First-principles data

vdW-DF3-opt2 run on elpasolite Rb2NaAlF6 finished: theoretical maximum bandgap in the neighbourhood of the Fermi energy = 7.068 eV, theoretical E_gap (HOMO-LUMO) = 7.068 eV
r²SCAN run on Na2SrSnCl6 [R3, no. 146], neutral Cl vacancy (site 1 of 2), calculated in a cell of 30 atoms finished: theoretical maximum bandgap in the neighbourhood of the Fermi energy = 2.214 eV, theoretical E_gap (HOMO-LUMO) = 1.202 eV
HSE06 run on YSc2In3N6 [Pmmm], As substituting for N (next to 4 In and 2 Sc), 1 in 24 finished: theoretical maximum bandgap in the neighbourhood of the Fermi energy = 0.663 eV, theoretical E_gap (HOMO-LUMO) = 0.663 eV
GAM run on Zn4SSe3 [P-43m, no. 215], As on the S site, on 1 of 4 sublattice sites finished: theoretical maximum bandgap in the neighbourhood of the Fermi energy = 1.180 eV, theoretical E_gap (HOMO-LUMO) = 0.000 eV
DSH run on scheelite-type YVO4 [I41/a], Ni substituting for V, 25% Ni (remark: doubtful: the cells may be in different spin or electronic states, so their differences needn't come from the stated change) finished: theoretical maximum bandgap in the neighbourhood of the Fermi energy = 2.455 eV, theoretical E_gap (HOMO-LUMO) = 1.104 eV, net spin magnetisation per cell = 5 Bohr magnetons, largest on-site spin moment = 2.332 Bohr magnetons; vs lab value: undoped YVO4 (I41/amd): band gap 3.78 eV (optical absorption)
HSE06 run on Cs2Li3Br5 [C2/m, no. 12], Te on the Br site (4-fold site), on 1 of 15 sublattice sites finished: theoretical maximum bandgap in the neighbourhood of the Fermi energy = 2.534 eV, theoretical E_gap (HOMO-LUMO) = 1.611 eV, net spin magnetisation per cell = 1 Bohr magnetons, largest on-site spin moment = 0.462 Bohr magnetons
r²SCAN+D4 run on CdZn7S8 [Pm, no. 6], P on the S site (site 6 of 8), on 1 of 16 sublattice sites finished: theoretical maximum bandgap in the neighbourhood of the Fermi energy = 1.931 eV, theoretical E_gap (HOMO-LUMO) = 0.000 eV
PBEsol run on LiCa4B3N6 [Im-3m], neutral H interstitial, 28-atom cell finished: theoretical maximum bandgap in the neighbourhood of the Fermi energy = 1.416 eV, theoretical E_gap (HOMO-LUMO) = 0.016 eV
BLYP run on Ag2SnGeBr6 [R3, no. 146], neutral Ge vacancy, calculated in a cell of 40 atoms finished: theoretical maximum bandgap in the neighbourhood of the Fermi energy = 2.034 eV, theoretical E_gap (HOMO-LUMO) = 0.077 eV
HSE06 run on InAl2P3 [Cc, no. 9], S on the P site (site 3 of 3), on 1 of 24 sublattice sites finished: theoretical maximum bandgap in the neighbourhood of the Fermi energy = 2.256 eV, theoretical E_gap (HOMO-LUMO) = 0.000 eV
HSE06 run on cubic Y2O3, Ce on the Y site (site 1 of 2), on 1 of 16 sublattice sites finished: theoretical maximum bandgap in the neighbourhood of the Fermi energy = 3.110 eV, theoretical E_gap (HOMO-LUMO) = 2.610 eV, net spin magnetisation per cell = 1 Bohr magnetons, largest on-site spin moment = 0.921 Bohr magnetons; vs lab value: undoped Y2O3 (Ia-3): band gap 5.5 eV
HISS run on SiC [P3m1] finished: theoretical maximum bandgap in the neighbourhood of the Fermi energy = 3.159 eV, theoretical E_gap (HOMO-LUMO) = 3.159 eV; vs lab value: SiC (phase not stated): band gap 3.0 eV (indirect)